Simulation summary

- Ni₃Cs₂S₄ (space group P6₃/mmc, no. 194): r²SCAN+rVV10 formation enthalpy -0.9 eV atom⁻¹
- VCrF₅ (space group C2/c, no. 15): r2SCAN formation enthalpy -3.0 eV atom⁻¹
- ellisite (Tl₃AsS₃) (space group R3m, no. 160): r2SCAN formation enthalpy -0.4 eV atom⁻¹
- Hf₅Y₂O₁₃ (space group C2, no. 5): PBE formation enthalpy -3.5 eV atom⁻¹
- TaLuKRbO₅ (space group P4/nmm, no. 129): r2SCAN formation enthalpy -2.9 eV atom⁻¹
- RhMnNdGe₂ (space group I-4m2, no. 119): r2SCAN formation enthalpy -0.8 eV atom⁻¹
- ScHoO₂Br₂ (space group P4mm, no. 99): r²SCAN+rVV10 formation enthalpy -3.2 eV atom⁻¹
- AuRb₃C₄ (space group I4/mmm, no. 139): r2SCAN formation enthalpy 0.2 eV atom⁻¹
- PrZrAs (space group I4/mmm): r²SCAN+rVV10 formation enthalpy -1.1 eV atom⁻¹
- HfFeP (space group Pnma): r2SCAN formation enthalpy -1.0 eV atom⁻¹
- ThCs₂F₆ (space group I4/mmm, no. 139): HSE06 formation enthalpy -3.6 eV atom⁻¹
- LiAlSiO4 (space group I-4): r2SCAN formation enthalpy -3.0 eV atom⁻¹; vs lab value: LiAlSiO4 (eucryptite): formation enthalpy = -2123.3 kJ/mol (298.15 K)
- NaCo₂Se₂O₁₀H₂ (space group P-1, no. 2): r²SCAN+U formation enthalpy -1.1 eV atom⁻¹
- Cu₃SbS₃ (space group R3c, no. 161): r2SCAN formation enthalpy -0.3 eV atom⁻¹; vs lab value: Cu3SbS3 (P21/c): formation enthalpy = -219 kJ/mol (powder, 298 K, EMF with a Cu+ solid electrolyte)
- Fe₂Si₂O₉H₄ (space group P1, no. 1): r²SCAN+U formation enthalpy -2.0 eV atom⁻¹
- CoFeNb (space group Cmcm, no. 63): r2SCAN formation enthalpy -0.1 eV atom⁻¹